Simulation summary

We ran MACE-MPA-0 (machine-learned potential) on Pb3SnS2Te2 (Cm) and found that its volume is 31.1 Å³ per atom. We ran DFT (r2SCAN) on rock-salt HfN (Fm-3m) and found that its volume is 11.6 Å³ per atom. In experiments on it, the volume is 11.53 Å³/atom (diffraction). We ran hybrid DFT (HSE06) on Zn2SeS (P-4m2) (superlattice period 3 + 3) and found that its volume is 21.5 Å³ per atom. When Zr8Co2IrPt (P422) (superlattice period 1 + 1) is calculated with PET-OMat-S (machine-learned potential), the volume is 19.5 Å³ per atom. We ran PET-OMat-S (machine-learned potential) on Ni2GaSnAl (P2/c) (2 + 2 superlattice) and found that its volume is 15.4 Å³ per atom. When Hf4Fe3Ir (P4/mmm) is calculated with DFT (LDA), the volume is 15.0 Å³ per atom. We ran DFT (PBEsol) on Nb5Cu (Cmmm) and found that its volume is 16.5 Å³ per atom. We ran PET-MAD-S 1.6 (machine-learned potential) on Cu4TiGeSe3S3 (Cm) (superlattice period 1 + 1) and found that its volume is 19.9 Å³ per atom. When HfZrTeSe (Pm) (superlattice period 2 + 2) is calculated with MACE-MPA-0 (machine-learned potential), the volume is 22.4 Å³ per atom. When Ba2ZnHgO4 (P2/m) (superlattice period 1 + 1) is calculated with DFT (PBEsol), the volume is 22.6 Å³ per atom. We ran DFT (PBEsol) on TaMo4 (I4/m) and found that its volume is 15.8 Å³ per atom. When Si2Ge2N4SO (Cm) (superlattice period 1 + 1) is calculated with DFT (r2SCAN), the volume is 13.7 Å³ per atom. We ran DFT (PBEsol) on SrCeN2 (R-3m) and found that its volume is 16.8 Å³ per atom. Experiment gives it a volume of 17.00 Å³/atom (diffraction). When ScInTeSe (Pm) (superlattice period 2 + 2) is calculated with PET-OMat-S (machine-learned potential), the volume is 31.3 Å³ per atom. We ran PET-OMat-S (machine-learned potential) on BaMg2Sb2 (I4/mmm) and found that its volume is 31.4 Å³ per atom. Experiment gives BaMg2Sb2 (P-3m1) a volume of 31.92 Å³/atom (diffraction). When LaGaTeSe (Pm) (superlattice period 2 + 2) is calculated with DFT (PBEsol), the volume is 26.2 Å³ per atom. We ran DFT (r2SCAN) on rutile NbO2 and found that its volume is 11.8 Å³ per atom. When NbO2 (I41/a) is measured, the volume is 11.71 Å³/atom (diffraction). We ran DFT (PBEsol) on Mn2Al4GaGe (P-3m1) (superlattice period 2 + 2) and found that its volume is 14.3 Å³ per atom. We ran DFT (r2SCAN) on BeCd2SSe2 (Imm2) and found that its volume is 23.4 Å³ per atom. We ran SevenNet-l3i5 (machine-learned potential) on tetragonal scheelite BiVO4 and found that its volume is 13.2 Å³ per atom. Experimentally, BiVO4 (Pbcn) has a volume of 13.51 Å³/atom (diffraction). When Cd3Hg3S4Se2 (P1) (superlattice period 1 + 1) is calculated with DFT (PBEsol) (remark: doubtful: two programs disagree under PBEsol), the volume is 26.3 Å³ per atom. When Cu4Ge2Se3S3 (Pmm2) (superlattice period 1 + 1) is calculated with PET-OMAD-S (machine-learned potential), the volume is 19.5 Å³ per atom. When CoSi (Pmmn) is calculated with DFT (PBEsol), the volume is 10.9 Å³ per atom. We ran hybrid DFT (HSE06) on BaCaSi4 (P6/mmm) (1 + 1 superlattice) and found that its volume is 22.4 Å³ per atom. When Ca2AuO3 (C2/m) is calculated with DFT (r2SCAN), the volume is 13.9 Å³ per atom. When ZrPdPtSiGe (C222) (2 + 2 superlattice) is calculated with DFT (r2SCAN), the volume is 16.6 Å³ per atom. When SnZnTe2 (P6_3mc) is calculated with DFT (LDA), the volume is 31.2 Å³ per atom. When Sr2H2O2ClBr (P3m1) is calculated with SCAN, the volume is 19.2 Å³ per atom. When Ba2ScBiN6 (P4/mmm) (superlattice period 2 + 2) is calculated with DFT (r2SCAN), the volume is 16.2 Å³ per atom. We ran PET-OMat-S (machine-learned potential) on AuRhO2 (R-3m) and found that its volume is 13.0 Å³ per atom. We ran DFT (PBEsol) on TiNbAl2 (P4/mmm) (superlattice period 2 + 2) and found that its volume is 16.1 Å³ per atom. When Ga2Te3 (I4_1md) is calculated with DFT (PBEsol), the volume is 34.4 Å³ per atom.